Calculated properties

As measured, Zn2NF (phase not stated) has a band gap of 2.8 eV. an optimally tuned hybrid with spin-orbit coupling gives Zn2NF (Pna21) a calculated bandgap energy of 3.0 eV. HSE gives Ba$_2$MgPoO$_6$ (Fm$\bar{3}$m) a calculated bandgap energy of 2.1 eV. HSE gives BaGa$_2$SiTe$_6$ (I222) a calculated bandgap energy of 0.9 eV. r²SCAN predicts that Nd$_2$AlO$_3$N (I4mm) (remark: 4f levels left out) has a calculated bandgap energy of 1.4 eV. r2SCAN+rVV10 gives black orthorhombic cesium lead iodide a calculated bandgap energy of 2.1 eV. DD-r2SCANH with spin-orbit coupling gives thallium fluoride (TlF) (Pbcm) a calculated bandgap energy of 4.3 eV. HSE predicts that ordered Li$_2$Hg$_{0.25}$Cd$_{0.75}$Cl$_4$ (C2/m) has a calculated bandgap energy of 4.2 eV. In the lab, SiC (P63mc) shows a band gap of 3.3 eV (2H). GW (G0W0 from r2SCAN) gives wurtzite silicon carbide (start: r²SCAN) a calculated bandgap energy of 3.5 eV. HSE gives cubic perovskite cesium calcium chloride a calculated bandgap energy of 6.8 eV. HSE predicts that ZnInIO$_6$ (P$\bar{3}$1c) has a calculated bandgap energy of 2.7 eV. DD-RSH-CAM gives KNa4Cl5 (R-3m) a calculated bandgap energy of 8.9 eV. an optimally tuned hybrid with spin-orbit coupling predicts that Ba3Sc2O5Se (P4/mmm) has a calculated bandgap energy of 4.2 eV. evGW0 gives Cd$_2$OCl$_2$ (P$\bar{3}$m1) a calculated bandgap energy of 2.9 eV. HSE predicts that CoRhO$_2$(OH)$_2$ (Pm) has a calculated bandgap energy of 2.6 eV. HSE predicts that Er$_4$Cu(PO$_3$)(C$_2$O$_4$)$_2$(HPO$_3$)$_3$·8H$_2$O (P1) (remark: 4f levels left out) has a calculated bandgap energy of 2.7 eV. HSE predicts that KAuS$_2$ (P4/mbm) has a calculated bandgap energy of 2.0 eV. HSE gives ZrP$_2$S$_7$ (Fddd) a calculated bandgap energy of 2.5 eV. r²SCAN predicts that NdNi4Tl (F-43m, cubic) (remark: 4f levels left out) has a calculated bandgap energy of 0.0 eV. HSE gives Th2NiC2 (I4/mmm) a calculated bandgap energy of 0.0 eV. HSE06+D3 predicts that lead fluorobromide (PbBrF) (P4/nmm) has a calculated bandgap energy of 3.5 eV. As measured, BiB3O6 (C2) has a band gap of 4.55 eV (single crystal). r²SCAN predicts that bismuth triborate (BiB$_3$O$_6$) (R$\bar{3}$) has a calculated bandgap energy of 5.1 eV. HSE gives Rb$_4$TiO$_4$ (P$\bar{1}$) a calculated bandgap energy of 4.3 eV. HSE predicts that thallium(I) oxalate (Tl$_2$C$_2$O$_4$) (P2$_1$/c) has a calculated bandgap energy of 3.8 eV. HSE gives K$_5$AlO$_4$ (I222) a calculated bandgap energy of 3.2 eV.